Computed values

| Formula | Symmetry | Functional | B_0 [GPa] | measured |
|---|---|---|---|---|
| AlTi4N3 | P63/mmc | r²SCAN0 | 233 | bulk modulus 216 GPa (powder, synchrotron X-ray diffraction in a diamond anvil cell to 55 GPa) |